First-principles data

rutile IrO2, +0.8% (001) biaxial strain
functional: GGA-PBEsol
resistivity from phonons at 300 K (in the basal plane): 7.285 μΩ cm
resistivity from phonons at 300 K (along c): 12.15 μΩ cm
electron-phonon coupling constant λ: 0.160
electrons' mean free path at 300 K: 15.56 nm
measured: unstrained IrO2 (rutile, P42/mnm): resistivity = 28 μΩ cm (single crystal, in the basal plane, 300 K, resistivity), resistivity = 49 μΩ cm (single crystal, along c, 300 K, resistivity)

SrRh2 (Fd-3m)
functional: PET-OMAD-S (machine-learned potential)
shear modulus (Hill average): 43.88 GPa
Young's modulus (Hill average): 117.9 GPa
elastic constant C11: 176.3 GPa
elastic constant C12: 100.4 GPa
elastic constant C44: 48.37 GPa
Poisson's ratio (Hill average): 0.344

hexagonal VB2, pressure: 5 GPa
functional: PET-OMAD-S (machine-learned potential)
remark: without LO-TO splitting
highest zone-center phonon frequency: 951 cm-1

CuZnP (F-43m)
functional: PET-OMat-S (machine-learned potential)
remark: without LO-TO splitting
highest zone-center phonon frequency: 214 cm-1

KI (Fm-3m)
functional: r2SCAN+rVV10
remark: without LO-TO splitting
highest zone-center phonon frequency: 110 cm-1
measured: KI (Fm-3m): highest zone-centre phonon = 101 cm⁻¹ (film, far-infrared transmission)

cubic K3Bi (Fm-3m)
functional: GGA-PBEsol
Poisson's ratio (Hill average): 0.277

Ni3Ge (Pm-3m), at the lattice parameters of Ni3Sn
functional: r²SCAN
mean Fermi velocity: 1.475 10⁵ m/s
spin polarisation near the Fermi level: -32.66 %
largest spin moment on one atom: 0.060 μB

B2NAs (P-4m2), +2% (001) biaxial strain
functional: r²SCAN
lattice constant a: 3.051 Å
lattice constant c: 4.241 Å
density: 4.650 g/cm³
mean distance to the nearest neighbour: 1.806 Å
shortest distance from As to its first shell of neighbours: 1.987 Å
longest distance from As to its first shell of neighbours: 1.987 Å